First-principles data

HgBr in #139, +1.6% axial strain along [100] at fixed cross-section | HSE06@PBE | calculated smallest direct gap: 3.386 eV
MgZnSiO4 in C2/m, -2% uniaxial strain along [010] | DFT-r2SCAN | volume: 10.4 Å³ per atom
NiCuIn3 in #156, ε_[1-100] = -0.5%, uniaxial | DFT-PBEsol | calculated band gap: 0.00 eV
Sr2MnAs2O9 in C2/c | DFT-r2SCAN | largest spin moment on one atom: 2.880 μB
NbNiAl2 in #119, ε_[100] = +2%, uniaxial | revTPSS | volume: 14.5 Å³ per atom
cadmoselite (CdSe) | PET-OMAD-S+D3(BJ) (machine-learned potential) | bulk modulus: 56 GPa; vs observed: bulk modulus = 53 GPa (wurtzite)
zinc-blende GaN in F-43m | HSE06+D3(BJ) | calculated smallest direct gap: 2.797 eV; vs observed: band gap = 3.28 eV (zincblende)
MnI2, atomically thin sheet | DFT-HSE06 | electron affinity: 3.34 eV
Pb4S2SeTe in Pmm2, at 1 GPa | rev-vdW-DF2 | volume: 28.1 Å³ per atom
Ca2Mn6P5 in I4/mmm | DFT-PBE | volume: 14.9 Å³ per atom
cubic CaTiO3 | DFT-PBEsol | volume: 11.4 Å³ per atom; vs observed: CaTiO3 (Pnma): volume = 11.17 Å³/atom (diffraction)
Li2MnF6 in P-31c, +3% uniaxial strain along [0001] | DFT-PBE | volume: 11.1 Å³ per atom; vs observed: unstrained Li2MnF6 (P-3m1): volume = 10.44 Å³/atom (diffraction)
NbReS2Se2 in #187 | r2SCAN+D3(BJ) | density of states within about 0.2 eV of the Fermi level: 0.571 states/eV per atom | spin polarisation near the Fermi level: 30.33 % | largest spin moment on one atom: 0.578 μB
In2GaSb3 in #9, biaxially strained by +1% in the (010) plane | PET-OMat-S+D3(BJ) (machine-learned potential) | volume: 33.3 Å³ per atom
NiAu in #123, ↑↓↑↓ spin stacking of (110) planes | DFT-PBE | density: 14.81 g/cm³ | mean distance to the nearest neighbour: 2.651 Å
CdI2-type PtSe2, biaxially strained by +1% in the (0001) plane | PBE+D3(BJ) | lattice constant a: 3.809 Å | lattice constant c: 4.753 Å | density: 9.813 g/cm³ | mean distance to the nearest neighbour: 2.534 Å | shortest distance from Pt to its first shell of neighbours: 2.534 Å | longest distance from Pt to its first shell of neighbours: 2.534 Å; vs observed: unstrained PtSe2 (P-3m1): density = 9.53 g/cm³; unstrained PtSe2 (trigonal, C6, P-3m1): a = 3.724, c = 5.062 Å